Compound, Space group, Case, experimental value, Theory, Remark, Result
Ni₃Sn₂Sb₂, C2/m, at the lattice parameters of Ni₃Sn₂Bi₂, -, optB88-vdW, -, density of states within about 0.2 eV of the Fermi level 0.551 states/eV per atom
Ti₂Zr₂MoC₅, R3m, -, -, DFT (PBEsol), -, density of states within about 0.2 eV of the Fermi level 0.260 states/eV per atom
W₄Cr, R3̄m, under biaxial strain of -3% in the (112̄0) plane, -, DFT (PBEsol), -, "density of states within about 0.2 eV of the Fermi level 0.553 states/eV per atom; energy relative to the unstrained cell 49.12 meV/atom; mean in-plane stress, positive in tension -18.54 GPa"
AuCuSn₂, Pnnm, uniaxial strain ε = -1% along [010], -, DFT (r2SCAN), -, density of states within about 0.2 eV of the Fermi level 0.304 states/eV per atom
NbV₃Si₃Ge, Pm, at the lattice parameters of NbTi₃Si₃Ge, -, DFT (PBEsol), -, density of states within about 0.2 eV of the Fermi level 0.783 states/eV per atom
Tl₂CO, P3m1, -, -, DFT (PBE), -, density of states within about 0.2 eV of the Fermi level 0.227 states/eV per atom; mean Fermi velocity 4.121 10⁵ m/s
MgSiPAs, R3m, -, -, PBE+D3(BJ), -, density of states within about 0.2 eV of the Fermi level 0.387 states/eV per atom; mean Fermi velocity 3.396 10⁵ m/s
Hf₂Zr₂WC₅, R3̄m, under biaxial strain of +1% in the (0001) plane, -, LAK, -, density of states within about 0.2 eV of the Fermi level 0.195 states/eV per atom
HfAg3C, Pm-3m, -, -, revPBE+SOC, -, density of states within about 0.2 eV of the Fermi level 0.913 states/eV per atom
Si₇C₃, Imm2, P = 8 GPa, -, GFN1-xTB (tight binding), -, density of states within about 0.2 eV of the Fermi level 0.249 states/eV per atom
NbNiSi, F4̄3m, -, -, DFT (PBE), -, density of states within about 0.2 eV of the Fermi level 0.955 states/eV per atom; mean Fermi velocity 3.062 10⁵ m/s
NiAs-type MoN, -, uniaxial strain ε = -1.5% along [0001], -, DFT (LDA), -, "density of states within about 0.2 eV of the Fermi level 0.445 states/eV per atom; mean Fermi velocity 7.256 10⁵ m/s; energy relative to the unstrained cell 5.010 meV/atom; uniaxial stress, positive in tension -10.89 GPa"
GaSnAs2, R-3m, at 7.5 GPa, -, DFT (r2SCAN), -, density of states within about 0.2 eV of the Fermi level 0.304 states/eV per atom
HfTiSi₂, P2₁/m, -, -, DFT (r2SCAN), -, density of states within about 0.2 eV of the Fermi level 0.249 states/eV per atom
LaPd₂P₂, I4/mmm, at the lattice parameters of LaNi₂P₂, -, revPBE, -, density of states within about 0.2 eV of the Fermi level 0.282 states/eV per atom
NbWSe₃Te, P3m1, -, -, rev-vdW-DF2, -, density of states within about 0.2 eV of the Fermi level 0.514 states/eV per atom
GeSi₃, C2, -, -, DFT (PBE), doubtful, density of states within about 0.2 eV of the Fermi level 0.104 states/eV per atom
L12 Ni3Mn, Pm-3m, -, "ordered moment = 3.2 μB (for Mn, ordered alloy)", DFT (PBEsol), -, density of states within about 0.2 eV of the Fermi level 1.138 states/eV per atom; mean Fermi velocity 2.185 10⁵ m/s; spin polarisation near the Fermi level 10.90 %; largest spin moment on one atom 3.076 μB
In₃Ga₂Sb₅, R3m, under biaxial strain of -2% in the (0001) plane, -, DFT (PBEsol), -, "density of states within about 0.2 eV of the Fermi level 0.034 states/eV per atom; energy relative to the unstrained cell 7.924 meV/atom; mean in-plane stress, positive in tension -2.008 GPa"
Ti3CN2, P-3m1, +1.5% biaxial strain in the (11-20) plane, -, DFT (PBE), "doubtful: the k-mesh, or the interpolation on it, may be too coarse", density of states within about 0.2 eV of the Fermi level 0.400 states/eV per atom
B20 MnSi, -, under biaxial strain of -2.4% in the (001) plane, "unstrained MnSi (cubic B20, P213): ordered moment = 0.4 μB (for Mn, 0 K)", DFT (PBE), -, density of states within about 0.2 eV of the Fermi level 0.672 states/eV per atom; spin polarisation near the Fermi level -36.76 %; largest spin moment on one atom 0.932 μB
ThFe₂, Fd3̄m, FM state, -, DFT (LDA), -, density of states within about 0.2 eV of the Fermi level 1.522 states/eV per atom; spin polarisation near the Fermi level -46.63 %; largest spin moment on one atom 1.305 μB
ZrTaGe2, Pmm2, on the lattice of TiTaGe2, -, DFT (PBEsol), -, density of states within about 0.2 eV of the Fermi level 0.453 states/eV per atom; mean Fermi velocity 5.827 10⁵ m/s
fluorite-type CoSi₂, -, -, -, AM05, -, density of states within about 0.2 eV of the Fermi level 0.341 states/eV per atom; mean Fermi velocity 7.489 10⁵ m/s